C15 LaMg2 (Fd-3m): calculated and measured properties

Volume
- calculated, optPBE-vdW: 28.23 Å³/atom
- calculated, PET-OMat-S (machine-learned potential): 28.22 Å³/atom
- calculated, PBE: 28.27 Å³/atom
- calculated, MS2: 27.7 Å³/atom
- calculated, AM05: 27.52 Å³/atom
- calculated, SevenNet-0 (machine-learned potential): 28.23 Å³/atom
- calculated, HSE06: 28.45 Å³/atom
- calculated, PBEsol: 27.26 Å³/atom
- calculated, rSCAN: 28.2 Å³/atom
- calculated, PET-OMAD-S (machine-learned potential): 27.31 Å³/atom
- calculated, PET-MAD-S 1.6 (machine-learned potential): 28 Å³/atom
- calculated, r2SCAN: 28.31 Å³/atom
- expt.: 28.49 Å³/atom (295 K, diffraction)
- expt.: 28.14 Å³/atom (diffraction)

Melting point
- calculated, r2SCAN: 1099 K
- expt.: 1048 K

Density
- calculated, r2SCAN: 3.67 g/cm³
- calculated, PBE: 3.67 g/cm³
- calculated, PBEsol: 3.8 g/cm³
- expt.: 3.677 g/cm³